1. Ca3W2N6 [I4/mmm], -3.6% biaxial strain in the (001) plane: LDA calculated electronic band gap 0.00 eV
2. CsTaOBr₃Cl [P1]: HSE calculated electronic band gap 3.48 eV
3. Pb2Sn2SeTe3 [R3m]: HSE calculated electronic band gap 0.67 eV
4. AlGa₃GeO₈ [Cm]: r²SCAN calculated electronic band gap 3.42 eV
5. InGaSbAs [P4/nmm]: LDA (VWN) calculated electronic band gap 0.00 eV
6. MgCu₂GeTe₄ [I-42m], at 2 GPa: MS2 calculated electronic band gap 0.39 eV
7. RbAuSe [Cmcm]: HSE calculated electronic band gap 2.67 eV
8. YZn2SbO6 [R3]: HISS calculated electronic band gap 5.27 eV
9. ordered In₀.₅Al₀.₅P [P-4m2], +2% biaxial strain in the (001) plane: GW (G₀W₀@r2SCAN) calculated electronic band gap 2.45 eV; vs experiment: In0.5Al0.5P (zincblende random alloy, F-43m): smallest direct gap = 2.6 eV (film, low-temperature optical absorption)
10. Nb₃C₂ [R-3c], on the lattice of Zr3C2: r2SCAN+SOC calculated electronic band gap 0.00 eV
11. Pt3TeS3Se2 [Cm]: r2SCAN+D3(BJ) calculated electronic band gap 0.00 eV
12. germanium phosphide (GeP) [R-3m]: LDA (VWN) calculated electronic band gap 0.00 eV; vs experiment: GeP (C2/m): band gap = 0.9 eV
13. BaLaCuSe4 [I4mm]: MS1 calculated electronic band gap 0.00 eV
14. Al₂SiO₅ [Pnnm]: HISS calculated electronic band gap 7.92 eV; vs experiment: band gap = 9.2 eV (andalusite, 300 K, normal-incidence specular reflectance)
15. VW₂NbC₄ [Cmmm]: HSE calculated electronic band gap 0.00 eV
16. AuGaSe₂ [P-4m2]: HISS calculated electronic band gap 0.42 eV
17. Au₃Cu [Pm-3m], -4.5% uniaxial strain along [111], other dimensions held: HSE calculated electronic band gap 0.00 eV; vs experiment: unstrained Au3Cu (ordered L1_2, Pm-3m): band gap = 0 eV (metallic, no gap)
18. Ga₃Al₃TeSe₂S₃ [P31m]: DSH+SOC calculated electronic band gap 2.36 eV
19. Mg2Si [Fm-3m], +3% biaxial strain in the (110) plane, other dimensions held: WC (remark: doubtful: the gap is so narrow that the bands may be crossed or inverted) calculated electronic band gap 0.03 eV; vs experiment: unstrained Mg2Si (cubic, Fm-3m): band gap = 0.77 eV
20. gallium antimonide (GaSb): r²SCAN calculated electronic band gap 0.41 eV; vs experiment: band gap = 0.67 eV
21. MgSn [Pm-3m]: HSE03 calculated electronic band gap 0.00 eV
22. ScLaAgCu [F-43m]: WC calculated electronic band gap 0.00 eV
23. Pd₅SnP [P4/mmm]: r²SCAN calculated electronic band gap 0.00 eV
24. Hf₃Al₂B₄ [R32], -0.8% uniaxial strain along [1-100]: HSE calculated electronic band gap 0.00 eV